Benchmark for Eu3Rh4Al12 (P63/mmc)

Volume: calculated: r2SCAN 17.14 Å³/atom | lab: 17.26 Å³/atom (293 K, diffraction)